r2SCAN gives AgTi₂S₄ (Fd-3m, no. 227) a color coordinate L* of 65, a CIE a* of 3, a CIE 1976 b* coordinate of -6 and a colour coordinate C* (CIELAB) of 7.
r2SCAN gives La3Mg2Ga9 (Immm) a shear modulus of 43.8 GPa, an elastic modulus (E) of 108 GPa, a Poisson's ratio of 0.23, a density of 6.17 g/cc, a bulk modulus −V(∂P/∂V) of 66.6 GPa and a universal anisotropy index A^U of 0.45.
r2SCAN predicts that Ni₅AlP₂ (Immm, no. 71) has a ρλ along the worst axis of 13.7 ×10⁻¹⁶ Ω m².
GW (G0W0 from r²SCAN) gives Sr₂CaBN₃ (P4/mmm, no. 123) a calculated energy band gap of 2.02 eV.
In the lab, LiCl (Fm-3m) shows a volume of 17.00 Å³/atom (diffraction). r2SCAN gives rock-salt LiCl (Fm-3m) a V/N of 16.7 Å³/atom.
r2SCAN gives Sc₆Al₂C (Fm-3m, no. 225) an electronic DOS at the Fermi energy of 0.87 per eV per atom.
r²SCAN+rVV10 gives C₁₀H₁₀Br₄Cl₂CuN₂ (C2/c, no. 15) an enthalpy of formation of -0.18 eV atom⁻¹.
r2SCAN gives Y₇Ga₂Te₂ (Imm2, no. 44) an electronic DOS at the Fermi energy of 0.47 per eV per atom.